Calculated properties

ZrV5CN5 [P3m1]
functional: revTPSS
average DOS within approximately ±0.4 eV of the Fermi level: 0.427 states/eV per atom

tetragonal Li2MnNb2O7 [I4/mmm]
functional: PBE+U
heat of formation: -2.62 eV atom⁻¹

orthorhombic W2TiVO8 [Immm], +2.4% biaxial strain in the (001) plane
functional: PET-OMat-S (machine-learned potential)
remark: not the ground state; doubtful: it relaxed to a cell whose proportions differ from the given one's by over 8%
E_strain: 19.60 meV/atom
average in-plane stress (σxx + σyy)/2 (tensile > 0): 10.80 GPa

Mg5AgAuZn5 [Pm], -1% biaxial strain in the (010) plane
functional: LAK
calculated electronic band gap: 0.00 eV

PtFe [Pm-3m]
functional: DFT-r2SCAN
remark: not the ground state
V/N: 14.2 A^3/atom
measured: PtFe (P4/mmm): volume 13.80 Å³/atom (diffraction)

trigonal ZnSiN2 [P3m1]
functional: DFT (LDA)
θD from the mean sound velocity: 691.1 K

PbSnS2, isolated sheet
functional: HSE06@PBE
calculated electronic band gap: 1.90 eV

tetragonal TiNiSi2 [P4/mmm]
functional: DFT-PBEsol
heat of formation: -0.60 eV atom⁻¹